Task: estimate the WC result for Ga2AlN3 (P3m1) (+1.6% biaxial strain in the (10-10) plane, other dimensions held).
Answer: computed band gap Eg 2.15 eV
Experimentally, Ga2AlN3 (alloy, P63mc) has a band gap of 4.09 eV (film, photoluminescence peak).

Q: What does GW (G₀W₀@PBE) give for wurtzite gallium nitride (+3% biaxial strain in the (0001) plane, other dimensions held)?
A: The computed band gap Eg is 2.23 eV.
Experiment gives unstrained GaN (2H, P63mc) a band gap of 3.39 eV (300 K).

Q: What does r²SCAN give for MgZn₆O₇ (#12) (-1.2% uniaxial strain along [010])?
A: The computed band gap Eg is 1.86 eV.

Q: What does BLYP give for In₂ZrN₂S₂ (#187) (at 4 GPa)?
A: The computed band gap Eg is 0.00 eV.

Task: estimate the GGA-PBEsol result for Cd₃Zn₃C₂S₂ (#35).
Answer: computed band gap Eg 0.00 eV

Q: What does HSE06 give for a sheet of SnGeBi4Te8 (+1% uniaxial strain along a shortest lattice vector)?
A: The computed band gap Eg is 0.97 eV.

Task: estimate the PBE0+D3(BJ)-ATM result for Mg₃HgSTe₃ (#25) (+0.5% uniaxial strain along [100]).
Answer: computed band gap Eg 2.63 eV

Task: estimate the HSE06@PBE result for Mg₃SSeTe (#156) (-0.5% uniaxial strain along [11-20]).
Answer: computed band gap Eg 2.14 eV

Task: estimate the HSE06@PBE result for Al₂B₃N₃P₂ (#8) (at 5 GPa).
Answer: computed band gap Eg 1.55 eV

Task: estimate the LDA result for SrCaZr₂O₆ (#123) (on the lattice of SrCaTi2O6).
Answer: computed band gap Eg 3.39 eV

Task: estimate the GGA-PBE result for Ir2Pd (I4/mmm).
Answer: computed band gap Eg 0.00 eV

Q: What does HSE06@PBE give for a nanosheet of WSSe?
A: The computed band gap Eg is 2.24 eV.

Task: estimate the r²SCAN result for monoclinic hafnium oxide (#14).
Answer: computed band gap Eg 4.50 eV
In experiments on HfO2 (P21/c), the band gap is 5.9 eV.

Task: estimate the HSE06 result for SrAg₄PbO₄ (#5) (+3% biaxial strain in the (010) plane, other dimensions held).
Answer: computed band gap Eg 2.98 eV

Task: estimate the HSE06@PBE result for Ba4CaSn5O15 (P4/mmm).
Answer: computed band gap Eg 2.60 eV

Q: What does PBE0 give for Ge₂Bi₂Te₅ (#160) (+2.25% biaxial strain in the (0001) plane) (remark: doubtful: the step to a band edge, which was taken from another method's bands, may not hold here)?
A: The computed band gap Eg is 0.69 eV.

Q: What does GGA-PBEsol give for cubic perovskite strontium stannate?
A: The computed band gap Eg is 1.29 eV.
In the lab, SrSnO3 (Pnma) shows a band gap of 4.1 eV.

Q: What does revPBE+D3(BJ) give for BeZnSeTe (Pmm2) (+1.2% biaxial strain in the (100) plane)?
A: The computed band gap Eg is 1.39 eV.

Task: estimate the GW (G₀W₀@PBE) result for sodium bifluoride (#166).
Answer: computed band gap Eg 11.34 eV

Task: estimate the GGA-PBEsol result for InGa₂P₃ (#156).
Answer: computed band gap Eg 0.94 eV

Q: What does HSE03 give for zinc blende indium antimonide (+2% uniaxial strain along [001])?
A: The computed band gap Eg is 0.00 eV.
In the lab, unstrained InSb (F-43m) shows a band gap of 0.17 eV (298 K).

Task: estimate the HSE06@PBE result for Zn₂SSe (#160) (at 2 GPa).
Answer: computed band gap Eg 2.72 eV

Task: estimate the PBE0 result for BST50 (#99) (+2.4% uniaxial strain along [100], other dimensions held).
Answer: computed band gap Eg 3.98 eV
As measured, BaSrTi2O6 (alloy, Pm-3m) has a band gap of 3.46 eV (film, optical absorption edge).

Q: What does PBE0 give for RbCdSb (#129) (+1.2% biaxial strain in the (001) plane)?
A: The computed band gap Eg is 0.00 eV.